Simulation summary

## monoclinic TiSi3O8 (No. 10)
PBEsol results
lattice parameter along the a axis: 4.293 Å
b-axis length: 2.730 Å
lattice constant c: 8.663 Å

## trigonal Cd3SSeTe (No. 156), substitutional I impurity at the S site (I_S) (site 1 of 2), x_I = 16.7%
PBE results
lattice parameter along the a axis: 4.487 Å
lattice constant c: 21.72 Å
mean distance between the dopant and its 4 nearest neighbours: 3.112 Å
volume change per atom: 3.195 %

## trigonal ZrNbMo2S8 (No. 156), substitutional In impurity at the Mo site (In_Mo) (site 2 of 2), 1 out of 6
PBE+D3(BJ) results
lattice parameter along the a axis: 3.326 Å
lattice constant c: 23.85 Å
mean distance between the dopant and its 6 nearest neighbours: 2.652 Å
volume change per atom: 2.334 %

## tetragonal Zr3VN4 (No. 123), substitutional Ta impurity at the vanadium site (Ta_V), 1 out of 4
PBE results
lattice parameter along the a axis: 4.530 Å
lattice constant c: 4.531 Å
mean distance between the dopant and its 6 nearest neighbours: 2.260 Å
volume change per atom: 0.432 %

## zinc-blende GaP (F-43m)
PBE results
lattice parameter along the a axis: 5.510 Å
experiment: a = 5.45 Å (300 K)

## trigonal In2Ga2Se3Te (No. 156), substitutional Mn impurity at the In site (Mn_In) (site 1 of 2), 1 out of 8
PBE+D3(BJ) results
lattice parameter along the a axis: 3.977 Å
lattice constant c: 16.37 Å
mean distance between the dopant and its 4 nearest neighbours: 2.474 Å
volume change per atom: -1.431 %

## BaTe, slab cut parallel to the (110) plane, ca. 10 Å thick
PBEsol results
lattice parameter along the a axis: 4.917 Å
b-axis length: 6.953 Å
average distance from each atom to its closest neighbor: 3.353 Å
distance between the outermost atomic planes: 7.330 Å

## orthorhombic MoGe2, substitutional Sb impurity at the Ge site (Sb_Ge) (10-fold site), x_Sb = 6.25%
PBEsol results
lattice parameter along the a axis: 6.395 Å
b-axis length: 3.455 Å
lattice constant c: 8.559 Å
mean distance between the dopant and its 10 nearest neighbours: 2.843 Å
volume change per atom: 1.823 %

## trigonal Mg4GeSiO8 (No. 156)
r2SCAN results
lattice parameter along the a axis: 5.955 Å
lattice constant c: 4.856 Å

## orthorhombic LiInSe2
r2SCAN results
lattice parameter along the a axis: 7.260 Å
b-axis length: 8.473 Å
lattice constant c: 6.858 Å
D_calc: 4.404 g/cm^3
average distance from each atom to its closest neighbor: 2.562 Å
min. internuclear distance: 2.550 Å
experiment: a = 7.204, b = 8.428, c = 6.805 Å (powder XRD, on the paper's own axes), density = 4.47 g/cm³ (orthorhombic)

## rhombohedral MnS (No. 166), substitutional N impurity at the S site (N_S), 1 out of 14
PBEsol results
lattice parameter along the a axis: 3.514 Å
lattice constant c: 8.499 Å
mean distance between the dopant and its 6 nearest neighbours: 2.031 Å
volume change per atom: -5.256 %

## cubic Ni (No. 225)
PBEsol results
lattice parameter along the a axis: 3.461 Å
D_calc: 9.402 g/cm^3
average distance from each atom to its closest neighbor: 2.447 Å
min. internuclear distance: 2.447 Å
experiment: a = 3.524 Å (fcc), density = 8.9 g/cm³ (fcc, 298 K)